First-principles data

formula	space group	case	measured	method	remark	result
PbZnTe2	P-4m2	-	-	PBEsol	-	density 6.119 g/cm³; average nearest-neighbor distance ⟨d<sub>NN</sub>⟩ 2.765 angstrom; unit-cell parameter a 4.481 angstrom; cell length c 7.132 angstrom; mean distance between the lead site and the 4 closest atoms 3.102 angstrom
wurtzite ZnS	P6<sub>3</sub>mc	-3.6% uniaxial strain along [11-20]	unstrained ZnS (P63mc): volume = 19.81 Å³/atom (diffraction)	PBEsol+D3(BJ)	-	cell volume per atom 18.8 Å³ per atom
AlFeBi2O6	R3	+2.4% uniaxial strain along [1-100], other dimensions held	-	PBE	not the ground state	largest local spin magnetic moment μ<sub>spin</sub> 3.925 μ_B; elastic strain energy 4.300 meV per atom; uniaxial normal stress (compression negative) 4.950 GPa
NbTa<sub>2</sub>C<sub>3</sub>	P-3m1	-	-	PBE	-	unit-cell parameter a 3.169 angstrom; cell length c 7.758 angstrom; density 12.08 g/cm³; average nearest-neighbor distance ⟨d<sub>NN</sub>⟩ 2.233 angstrom; shortest Nb nearest-neighbour distance 2.250 angstrom; distance from Nb to its farthest first-shell neighbor 2.250 angstrom
GaB<sub>5</sub>N<sub>6</sub>	P-62m	-	-	GFN1-xTB (tight binding)	doubtful: it relaxed to a cell whose proportions differ from the given one's by over 8%	effective mass of electrons 1.24 m_e
MnMgF<sub>4</sub>	Cmmm	-	-	HSE06	-	largest local spin magnetic moment μ<sub>spin</sub> 4.649 μ_B
Pb<sub>2</sub>BaAs<sub>2</sub>O<sub>8</sub>	P1	-1% biaxial strain in the (010) plane	-	PBE	-	calculated VBM–CBM gap 3.11 eV
Na4Br3Cl	Pm-3m	-1% biaxial strain in the (001) plane	-	LDA	-	cell volume per atom 23.0 Å³ per atom
BiCuO<sub>3</sub>	R-3c	at 6 GPa	-	PBEsol	doubtful	DOS within ~0.2 eV of E<sub>F</sub> 0.300 states/eV per atom
beta-CuCl	-	+1.6% uniaxial strain along [1-100], other dimensions held	unstrained CuCl (F-43m): highest zone-centre phonon = 173 cm⁻¹ (single crystal, 80 K, Raman)	revPBE	without LO-TO splitting	maximum zone-center phonon frequency (no LO-TO splitting) 216 cm-1
Mo<sub>2</sub>W	P-3m1	+1% biaxial strain in the (0001) plane	-	r2SCAN	-	relative change in the (0001) interplanar spacing -0.831 %
MgSnO<sub>2</sub>	P4mm	at 2 GPa	-	PBEsol+D3	doubtful: it relaxed to a cell whose proportions differ from the given one's by over 8%	cell volume per atom 15.6 Å³ per atom
BiLi<sub>3</sub>S<sub>3</sub>	R3c	at 10 GPa	-	HSE03	-	calculated VBM–CBM gap 2.47 eV
LaOBiTe<sub>2</sub>	P4/nmm	-	-	PBE+D3(BJ)	without LO-TO splitting	maximum zone-center phonon frequency (no LO-TO splitting) 407 cm-1
ordered Hf<sub>0.5</sub>Zr<sub>0.5</sub>Se<sub>2</sub>	P2<sub>1</sub>/m	-	-	PBEsol	-	density 6.087 g/cm³; average nearest-neighbor distance ⟨d<sub>NN</sub>⟩ 2.585 angstrom; unit-cell parameter a 7.455 angstrom; lattice constant b 5.306 angstrom; cell length c 8.078 angstrom; conventional unit cell angle β 90.06 deg
ordered Hf<sub>0.25</sub>Zr<sub>0.75</sub>O<sub>2</sub>	I-42m	-	-	PBEsol	-	ΔH<sub>f</sub> -3.53 eV per atom